DFT results

Formula	Symmetry	measured	Theory	Remark	Result
aluminum-doped 4H-SiC with a doping concentration of 10^19.4 cm⁻³, grown at 2200 °C, an anion share of 0.9 and a hydrogen pressure of 10^−1 bar	-	-	our DFT code (r²SCAN)	hydrogen from H2 or its compound with the anion, whichever gives it the lower chemical potential; in holes, at the solubility limit	log10 of the doping limit per cm³ 20.64
SrIrBe2	#166	-	DFT-r2SCAN	-	density 6.93 g/cm³; cohesive energy 4.49 eV/atom; states at Fermi level 0.51 per eV per atom
BaLa2Cu6	P6/mmm	-	DFT-r2SCAN	-	volume 22 Å³ per atom
PbLa2I2	#164	-	r²SCAN+rVV10	-	net moment 0.0 μB per atom
P impurity in strained Si(001) under Sb (ε = −4%, Δμ_Sb = −0.55 eV)	-	-	VASP (PBE)	-	surface energy 0.990 J/m²; clearing potential -0.771 eV; distance to a phase boundary 0.22 eV
CrFeP2	Pmn21	-	DFT-r2SCAN	-	net moment 0.8 μB per atom
rhodium (111) facet at a temperature of 230 °C, a pressure of 10000 Pa and a strain of −2%	-	-	RPBE	-	lowest exchange energy with the second layer 0.00 eV; barrier of O + H 1.17 eV; barrier of OH + H 0.78 eV
CsPaO3	Cmmm	-	r²SCAN+rVV10	-	density 7.45 g/cm³; cohesive energy 6.57 eV/atom
trizinc diphosphate	#2	Zn3(PO4)2 (C2/c): volume = 12.80 Å³/atom (diffraction)	r²SCAN+rVV10	-	volume 11 Å³ per atom
BO2-terminated Pt/BaZrO3 interface at −2% strain with an interlayer of Ru and with Ti in the interfacial region of the oxide	-	-	DFT-PBEsol	-	work of separation 3.87 J/m²
silicon (dopant: boron, concentration: 10^20.63 atoms/cm³, growth temperature: 900 °C)	-	-	VASP (PBEsol with hybrid band edges)	-	log10 of the holes per cm³ 20.62; log10 of the compensating charge per cm³ 15.15; log10 of the solubility per cm³ 19.36; supersaturation 0.641 eV
F–Si(O)(O)–O–Si(NH)–CH3 dimers at +1% strain	-	-	DFT-PBE	-	strain and crowding energy 1.17 eV per dimer; ionisation energy 4.56 eV
KBICl3	#4	-	DFT-r2SCAN	-	energy of formation -1.3 eV per atom
CsRu2P2	#139	-	DFT-r2SCAN	-	volume 23 Å³ per atom
10^15.1 cm⁻³ Li-doped Cu2O from growth at 700 °C and anion share 1	-	-	our DFT code (r²SCAN)	-	log10 of the compensating charge per cm³ 14.71
YAuPb	#216	-	DFT-r2SCAN	-	energy of formation -0.8 eV per atom
Pr2FeCoSi6	#99	-	DFT-r2SCAN	-	volume 17 Å³ per atom
Li3AlSe3	Pm	-	DFT-r2SCAN	-	density 3.25 g/cm³; energy above competing phases 39 meV/atom; cohesive energy 3.57 eV/atom
CuZnF3	R-3c	-	DFT-HSE06	-	calculated least direct gap 2.08 eV
Ca2Sc2Ru3H2	#139	-	DFT-r2SCAN	-	volume 15 Å³ per atom
K4MgCl6	#167	-	r²SCAN+rVV10	-	volume 27 Å³ per atom
ZrTi2Ge	#123	-	DFT-r2SCAN	-	energy of formation -0.6 eV per atom
Tb2Mg3Ni3	#65	-	DFT-PBEsol	-	density 6.09 g/cm³; states at Fermi level 0.79 per eV per atom
LuY2Pt	#62	-	DFT-r2SCAN	the magnetic order is undecided	largest atomic moment 0.17 μB; magnetisation 0.12 T; size of the spin polarisation at Fermi level 23 %; lead of parallel spins over the best other order 1 meV per magnetic atom
B2 ZrOs	-	-	DFT-PBE	-	density 13.22 g/cm³; energy above competing phases -168 meV/atom; cohesive energy 7.85 eV/atom; states at Fermi level 0.21 per eV per atom
Os/Co3/Pt1/Cu2 stack under −0.8% strain	-	-	Quantum ESPRESSO (ultrasoft)	-	work function 4.67 eV; cap's work of separation 4.27 J/m²
ilmenite-type ZnMnO3	-	-	r²SCAN+U	-	net moment 0.6 μB per atom
CsHf3H4Te2	P4/mmm	-	r²SCAN+rVV10	-	density 9.00 g/cm³; cohesive energy 4.11 eV/atom; states at Fermi level 0.37 per eV per atom
ScCF	#12	-	r²SCAN+rVV10	-	net moment 0.0 μB per atom
Bi2ScO4Br	#123	-	DFT-HSE06	-	calculated least direct gap 2.92 eV
AgRe3Se5	#2	-	r²SCAN+rVV10	-	density 8.70 g/cm³; cohesive energy 4.86 eV/atom
SrNiSi	Pnma	-	DFT-r2SCAN	-	energy of formation -0.5 eV per atom